formula	symmetry	case	experimental value	functional	remark	V/N [Å³ per atom]
CsInS2	R-3m	-	-	r2SCAN+rVV10	-	27
CsAlSe3	Cc	+1.6% biaxial strain in the (001) plane	-	PET-OMAD-S (machine-learned potential)	-	32
SnGe2STe2	Cm	-	-	MACE-MPA-0 (machine-learned potential)	-	28
Zr2VRh	P4/mmm	-	-	optPBE-vdW	-	18
Hf2CTe	R-3m	-	-	DFT-r2SCAN	-	18
CuBC4N4 (copper(I) tetracyanoborate)	P-43m	-1.5% uniaxial strain along [001]	-	DFT-HSE06	-	16
Ti2N2S	P-3m1	-	-	DFT-PBEsol	-	12
ordered K0.25Na1.75Se	P-43m	-	-	DFT-PBEsol	-	27
SrMgAuSiGe	C2221	-	-	DFT-r2SCAN	-	21
BaZnLa2O5	Immm	-	BaZnLa2O5 (I4/mcm): volume 15.38 Å³/atom (diffraction)	DFT-PBEsol	-	15
A15 V3Pt	Pm-3n	-1.5% uniaxial strain along [110]	unstrained V3Pt (Pm-3n): volume 13.89 Å³/atom (diffraction)	DFT-r2SCAN	-	14
HfFePt2	P4/mmm	-	-	DFT-PBEsol	doubtful: it relaxed to a cell whose proportions differ from the given one's by over 8%	15
Ca2VO3	C2/m	-	-	DFT-r2SCAN	-	12
OsO4 (osmium(VIII) oxide)	I-42m	at 8 GPa	OsO4 (C2) at ambient pressure: volume 16.43 Å³/atom (diffraction)	HSE06+D3	-	13
Ru2AgGa4	I4/mmm	-	-	BEEF-vdW	-	16
ZrTiPd	I4mm	-	-	PET-OMat-S (machine-learned potential)	-	18